Compound & Space group & System & Theory & Remark & Result & experiment \\
\hline
CdTe & - & - & bond-order (force field) & without LO-TO splitting & ω_max(Γ) 184 cm⁻¹ & highest zone-centre phonon 141 cm⁻¹ (Raman scattering) \\
cubic Cs₂LiAlCl₆ & Fm-3m & under 0.5 GPa & r2SCAN+D4 & - & εs 14.4 & - \\